Calculated properties

We ran r²SCAN on CoSn2 (I4/mcm) (+1.2% uniaxial strain along [100]) and found that its c-axis length is 5.409 Å, its ρ_calc is 9.044 g cm⁻³, its mean NN distance is 2.711 Å, its distance from cobalt to the closest atom in its first coordination shell is 2.704 Å, its d_max from Co to its first coordination shell is 2.733 Å and its average lateral strain is -0.252 %. Experimentally, unstrained CoSn2 (tetragonal, I4/mcm) has a = 6.361, c = 5.45 Å.
When AgInTe2O8 (No. 12) (biaxial ε∥ = +3%, (001) plane) is calculated with HSE06 (remark: doubtful: two programs disagree under PBEsol), the c-axis length is 7.697 Å.
When CaSn2S3 (No. 139) (+1% [100] uniaxial strain) is calculated with PBEsol, the c-axis length is 17.20 Å, the ρ_calc is 4.399 g cm⁻³, the mean NN distance is 2.825 Å, the distance from calcium to the closest atom in its first coordination shell is 2.815 Å, the d_max from Ca to its first coordination shell is 2.863 Å and the average lateral strain is -0.295 %.
When CuF3 (No. 12) is calculated with r2SCAN+D3(BJ) (remark: doubtful), the c-axis length is 4.741 Å.
When tetragonal PbTiO3 (biaxial ε∥ = +3%, (110) plane) is calculated with r²SCAN (remark: doubtful: two programs disagree under PBEsol), the c-axis length is 4.487 Å. In experiments on unstrained PbTiO3 (P4mm), a = 3.904, c = 4.157 Å (295 K, experimental ambient value quoted from Joseph et al.).
We ran r²SCAN on Zr2TiAu (No. 123) (biaxial ε∥ = +0.8%, (100) plane) and found that its c-axis length is 8.146 Å, its ρ_calc is 8.783 g cm⁻³, its mean NN distance is 3.011 Å, its distance from gold to the closest atom in its first coordination shell is 3.004 Å, its d_max from Au to its first coordination shell is 3.174 Å and its (100) out-of-plane strain is -0.828 %.
When B2PAs (No. 115) (biaxial ε∥ = -1.5%, (100) plane) is calculated with HSE06, the c-axis length is 4.580 Å, the ρ_calc is 4.333 g cm⁻³, the mean NN distance is 1.975 Å, the distance from arsenic to the closest atom in its first coordination shell is 2.021 Å, the d_max from As to its first coordination shell is 2.036 Å and the (100) out-of-plane strain is 0.422 %.
When MgAg2SnTe4 (I-4) (+1.2% uniaxial strain along [100]) is calculated with HSE06, the c-axis length is 12.70 Å, the ρ_calc is 5.329 g cm⁻³, the mean NN distance is 2.789 Å, the distance from magnesium to the closest atom in its first coordination shell is 2.798 Å, the d_max from Mg to its first coordination shell is 2.799 Å and the average lateral strain is -0.465 %.
When Cu2Ga2Ge (No. 164) is calculated with r²SCAN (remark: doubtful: two programs disagree under PBEsol), the c-axis length is 5.218 Å.
We ran r²SCAN on Cd3Hg2Se5 (R3m) (+1% biaxial strain in the (10-10) plane) and found that its c-axis length is 53.72 Å, its ρ_calc is 6.404 g cm⁻³, its mean NN distance is 2.667 Å, its distance from mercury to the closest atom in its first coordination shell is 2.681 Å, its d_max from Hg to its first coordination shell is 2.686 Å and its (10-10) out-of-plane strain is -1.115 %.
When TeSO4 (No. 46) is calculated with HSE06 (remark: doubtful: two programs disagree under PBEsol), the c-axis length is 4.558 Å.
When BeCu2SiS4 (No. 121) (biaxial ε∥ = +2%, (100) plane) is calculated with r²SCAN, the c-axis length is 10.81 Å, the ρ_calc is 3.596 g cm⁻³, the mean NN distance is 2.194 Å, the distance from silicon to the closest atom in its first coordination shell is 2.165 Å, the d_max from Si to its first coordination shell is 2.165 Å and the (100) out-of-plane strain is -2.243 %.